First-principles data

ordered Hf<sub>0.75</sub>Zr<sub>0.25</sub>O<sub>2</sub> [Pmm2] (+0.75% equibiaxial strain in (100)) was studied in DFT (PBEsol), where its energy relative to the unstrained cell equals 0.989 meV/atom and its mean in-plane stress, positive in tension equals 2.243 GPa.
ZrTi5C2N2 [C2] was studied in r2SCAN meta-GGA, where its computed band gap equals 0.00 eV.
SnSi<sub>2</sub>Ge<sub>3</sub> [I-4m2] (-1.5% equibiaxial strain in (001)) was studied in PBE0 (remark: doubtful: the step to a band edge, which was taken from another method's bands, may not hold here), where its computed smallest direct gap equals 1.529 eV.
PNbS<sub>4</sub> [I-4] (-2% equibiaxial strain in (001)) was studied in SevenNet-l3i5 (machine-learned potential), where its energy relative to the unstrained cell equals 1.193 meV/atom and its mean in-plane stress, positive in tension equals -0.341 GPa.
Within r2SCAN meta-GGA, Lu<sub>3</sub>InN<sub>4</sub> [I4/mmm] is found to have an elastic constant C33 of 336.9 GPa, an elastic constant C44 of 139.8 GPa, a Poisson's ratio (Hill average) of 0.209, a longitudinal speed of sound in a polycrystal of 5.743 km/s, a transverse speed of sound in a polycrystal of 3.482 km/s and an elastic Debye temperature of 484.7 K.
Within DFT-LDA, VCuI<sub>2</sub>F [P2/m] (with the lattice vectors of VCuBr<sub>2</sub>F) is found to have a largest spin moment on one atom of 2.664 μB.
MgTiO3 [C2/m] was studied in DFT-LDA, where its hole mass (harmonic mean over directions) equals 2.439 m_e.
Within DFT (PBE), ordered AlP<sub>0.5</sub>As<sub>0.5</sub> [P-4m2] is found to have a bulk modulus of 75 GPa.
tetragonal PbTiO<sub>3</sub> was studied in rev-vdW-DF2, where its elastic Debye temperature equals 348.6 K. Experimentally, PbTiO3 (P4mm) has a Debye temperature of 337 K (polycrystal, calorimetric, specific heat).
NaCrO2 [C2/m] was studied in r2SCAN meta-GGA, where its net moment equals 0.00 μB/atom.
Within DFT (PBE), Tm<sub>3</sub>Ni<sub>3</sub>Pb<sub>4</sub> [I-43d] is found to have a volume of 22.3 Å³/atom.
Within DFT (PBEsol), BiS<sub>3</sub> [R3m] is found to have a density of states within about 0.2 eV of the Fermi level of 0.534 states/eV per atom and a mean Fermi velocity of 3.993 10⁵ m/s.
Within MACE-MPA-0 (machine-learned potential), Sr<sub>2</sub>HfPbO<sub>6</sub> [P4/m] is found to have a bulk modulus of 133 GPa.
InGa3O6 [Cm] was studied in DFT (PBE), where its volume equals 11.9 Å³/atom.
Within DFT (PBEsol), MnFeNi<sub>2</sub> [I-4m2] (remark: not the ground state) is found to have a density of states within about 0.2 eV of the Fermi level of 1.499 states/eV per atom, a mean Fermi velocity of 2.185 10⁵ m/s, a spin polarisation near the Fermi level of -2.20 % and a largest spin moment on one atom of 0.900 μB.
ZnGeN<sub>2</sub> [R3m] was studied in DFT (PBEsol), where its shear modulus (Hill average) equals 77.83 GPa, its Young's modulus (Hill average) equals 201.4 GPa, its elastic constant C11 equals 285.6 GPa, its elastic constant C12 equals 120.6 GPa, its elastic constant C13 equals 83.68 GPa and its elastic constant C33 equals 317.7 GPa.